First-principles data

[DFT (PBEsol)] AgAuO (P4/mmm), at 2.5 GPa (remark: without LO-TO splitting): maximum zone-center phonon frequency (no LO-TO splitting) = 470 cm⁻¹
[rigid-ion Morse (force field)] rhombohedral Fe₄ZnCaO₈ (R3m, rhombohedral) (remark: without LO-TO splitting): maximum zone-center phonon frequency (no LO-TO splitting) = 829 cm⁻¹
[MACE-MPA-0 (machine-learned potential)] RbLaMn4As4 (C2/m) (remark: without LO-TO splitting): maximum zone-center phonon frequency (no LO-TO splitting) = 258 cm⁻¹
[DFT (PBEsol)] double perovskite Ba2MgWO6 (Fm-3m), +1.6% biaxial strain in the (001) plane, other dimensions held (remark: without LO-TO splitting): maximum zone-center phonon frequency (no LO-TO splitting) = 785 cm⁻¹; vs expt.: unstrained Ba2MgWO6 (Fm-3m): highest zone-centre phonon 813 cm⁻¹ (powder, Raman)
[PET-OMat-S (machine-learned potential)] cubic W₃Ti₅ (Im-3m, cubic) (remark: without LO-TO splitting): maximum zone-center phonon frequency (no LO-TO splitting) = 233 cm⁻¹
[DFT (PBE)] orthorhombic ordered TaSi₀.₅Ge₀.₅ (Pmm2, orthorhombic) (remark: without LO-TO splitting): maximum zone-center phonon frequency (no LO-TO splitting) = 360 cm⁻¹
[PET-OMat-S (machine-learned potential)] rhombohedral PbK₄P₂ (R-3m, rhombohedral) (remark: without LO-TO splitting): maximum zone-center phonon frequency (no LO-TO splitting) = 230 cm⁻¹
[DFT (PBEsol)] half-Heusler ZnLiN (remark: without LO-TO splitting): maximum zone-center phonon frequency (no LO-TO splitting) = 483 cm⁻¹
[DFT-LDA] Ag4AsI (I4/mmm) (remark: without LO-TO splitting): maximum zone-center phonon frequency (no LO-TO splitting) = 221 cm⁻¹
[Tersoff (force field)] monoclinic ordered Ge₀.₇₅Si₀.₂₅ (C2/m, monoclinic) (remark: without LO-TO splitting): maximum zone-center phonon frequency (no LO-TO splitting) = 496 cm⁻¹
[r2SCAN meta-GGA] BaTe2 (I4/mcm), -1% biaxial strain in the (001) plane (remark: without LO-TO splitting): maximum zone-center phonon frequency (no LO-TO splitting) = 181 cm⁻¹
[r2SCAN meta-GGA] tetragonal ordered GeS₀.₅Se₀.₅ (P4/mmm, tetragonal) (remark: without LO-TO splitting): maximum zone-center phonon frequency (no LO-TO splitting) = 132 cm⁻¹
[r2SCAN meta-GGA] tetragonal RuWTa₂ (P4/mmm, tetragonal), under uniaxial strain of +3% in the [110] direction (remark: without LO-TO splitting): maximum zone-center phonon frequency (no LO-TO splitting) = 214 cm⁻¹
[rigid-ion Morse (force field)] cubic TiBaO₃, under uniaxial strain of +0.5% in the [110] direction (remark: without LO-TO splitting): maximum zone-center phonon frequency (no LO-TO splitting) = 643 cm⁻¹; vs expt.: unstrained TiBaO3 (P4mm): highest zone-centre phonon 515 cm⁻¹ (single crystal, Raman)
[DFT (PBE)] 3C-SiC (F-43m), +1% biaxial strain in the (001) plane (remark: without LO-TO splitting): maximum zone-center phonon frequency (no LO-TO splitting) = 764 cm⁻¹; vs expt.: unstrained SiC (3C (zinc blende), F-43m): highest zone-centre phonon 797.5 cm⁻¹ (292 K, FTIR reflectance)
[DFT (PBE)] ZrS₂, 2D sheet (remark: without LO-TO splitting): maximum zone-center phonon frequency (no LO-TO splitting) = 334 cm⁻¹
[DFT (PBE)] Li2PdO2 (Immm), +2% biaxial strain in the (100) plane (remark: without LO-TO splitting): maximum zone-center phonon frequency (no LO-TO splitting) = 537 cm⁻¹
[DFT (PBE)] orthorhombic HfSi (Cmmm, orthorhombic) (remark: without LO-TO splitting): maximum zone-center phonon frequency (no LO-TO splitting) = 309 cm⁻¹
[MACE-MPA-0 (machine-learned potential)] monoclinic Al₄ScInN₆ (Cm, monoclinic) (remark: without LO-TO splitting): maximum zone-center phonon frequency (no LO-TO splitting) = 742 cm⁻¹
[r2SCAN meta-GGA] TaAs (I41md) (remark: without LO-TO splitting): maximum zone-center phonon frequency (no LO-TO splitting) = 258 cm⁻¹; vs expt.: highest zone-centre phonon 261 cm⁻¹ (at room temperature, by polarised Raman scattering, on a single crystal)
[DFT (PBEsol)] ZrSiS (P4/nmm), +1.6% uniaxial strain along [100] (remark: without LO-TO splitting): maximum zone-center phonon frequency (no LO-TO splitting) = 356 cm⁻¹; vs expt.: unstrained ZrSiS (tetragonal PbFCl-type, P4/nmm): highest zone-centre phonon 347 cm⁻¹ (single crystal, 300 K, Raman spectroscopy)
[DFT (PBE)] tetragonal ordered AlAs₀.₅Sb₀.₅ (P-4m2, tetragonal), (001) plane strained biaxially by -2% (remark: without LO-TO splitting): maximum zone-center phonon frequency (no LO-TO splitting) = 360 cm⁻¹
[DFT-LDA] FeAs (F-43m) (remark: without LO-TO splitting): maximum zone-center phonon frequency (no LO-TO splitting) = 346 cm⁻¹
[r2SCAN meta-GGA] SnGe (Pmma) (remark: without LO-TO splitting): maximum zone-center phonon frequency (no LO-TO splitting) = 239 cm⁻¹